At the r²SCAN level, Mo5GeB2 (space group I4/mcm, no. 140) shows a bulk modulus K of 272 GPa.
According to r²SCAN, the tantalum vanadium nickel boride TaVNi2B6 (space group Amm2, no. 38) has a bulk modulus K of 266 GPa.
According to r²SCAN, Th2ReOs3 (space group Amm2) has a bulk modulus K of 211 GPa.
At the r²SCAN level, the Lu-Cu-Ag compound LuCu4Ag (space group F-43m, no. 216) shows a bulk modulus K of 126 GPa.
According to r²SCAN, the gadolinium zirconium hydride GdZrH4 (space group P4/mmm, no. 123) has a bulk modulus K of 106 GPa.
According to r²SCAN, the nickel cadmium antimonide NiCdSb2 (space group P-3m1, no. 164) (no spin) has a bulk modulus K of 75 GPa.
According to r²SCAN, W4B2C3 (space group R-3m, no. 166) has a bulk modulus K of 381 GPa.
According to r²SCAN, the lead tin oxide PbSnO3 (space group R3c, no. 161) has a bulk modulus K of 134 GPa.
At the r²SCAN level, the osmium boride OsB2 (space group R-3m, no. 166) shows a bulk modulus K of 340 GPa. Measurements on OsB2 (Pmmn) find a bulk modulus of 343 GPa (equation of state).
According to GGA-PBE, the nickel copper boride Ni5CuB4 (space group C2/m, no. 12) has a bulk modulus K of 221 GPa.
At the r²SCAN level, the lanthanum nickel boride LaNi2B6 (space group Immm, no. 71) shows a bulk modulus K of 213 GPa.
According to r²SCAN, the barium beryllium oxide BaBe4O5 (space group Cmcm, no. 63) has a bulk modulus K of 141 GPa.
According to r²SCAN, the lanthanum zirconium antimonide La4ZrSb5 (space group I4/m, no. 87) has a bulk modulus K of 62 GPa.
According to r²SCAN, ScNiGa5 (space group P4/mmm) has a bulk modulus K of 98 GPa.
At the r²SCAN level, the Ta-Ni-Ru-Ga compound Ta3Ni4Ru2Ga3 (space group I4/mmm, no. 139) shows a bulk modulus K of 226 GPa.
At the r²SCAN level, IrB (space group P63/mmc) shows a bulk modulus K of 335 GPa.
According to GGA-PBE, the Ti-V-Mo compound TiV2Mo (space group Fm-3m, no. 225) has a bulk modulus K of 178 GPa.
At the GGA-PBE level, the Ca-Gd-Mg compound Ca4GdMg4 (space group I4/mmm, no. 139) shows a bulk modulus K of 26 GPa.
According to r2SCAN+rVV10, the rubidium copper oxide RbCu3O4 (space group P4/mmm, no. 123) has a bulk modulus K of 60 GPa.
According to r²SCAN, the Li-Pt-In compound LiPt2In (space group I4/mmm, no. 139) has a bulk modulus K of 150 GPa.
At the r²SCAN level, MoMgLi6O6F2 (space group Fm-3m, no. 225) shows a bulk modulus K of 132 GPa.
At the r²SCAN level, W2MoReB4 (space group Pmm2) shows a bulk modulus K of 347 GPa.
At the r²SCAN level, the europium lead oxide Eu3PbO (space group Pm-3m, no. 221) shows a bulk modulus K of 53 GPa.
At the GGA-PBE level, CoSeS (space group P213, no. 198) shows a bulk modulus K of 111 GPa.
According to r²SCAN, the Ti-Tc-Au compound Ti2TcAu (space group Fm-3m, no. 225) has a bulk modulus K of 189 GPa.
According to r²SCAN, the calcium nickel silicide CaNiSi (space group Pnma, no. 62) has a bulk modulus K of 87 GPa.
According to r²SCAN, the barium lanthanum sulfide BaLa2S4 (space group I-42d, no. 122) has a bulk modulus K of 61 GPa.
According to r²SCAN, the Mn-Co compound MnCo3 (space group Fm-3m, no. 225) has a bulk modulus K of 185 GPa.
According to r²SCAN, the lithium nickel zinc germanide LiNi4ZnGe2 (space group P4/mmm, no. 123) has a bulk modulus K of 158 GPa.
At the r²SCAN level, Zr6FeAl2 (space group P-62m) (no spin) shows a bulk modulus K of 108 GPa.
At the r²SCAN level, the palladium uranium oxide PdUO4 (space group P21/c, no. 14) shows a bulk modulus K of 111 GPa.
At the r²SCAN level, the chromium iron phosphide CrFeP (space group Pnma, no. 62) shows a bulk modulus K of 183 GPa.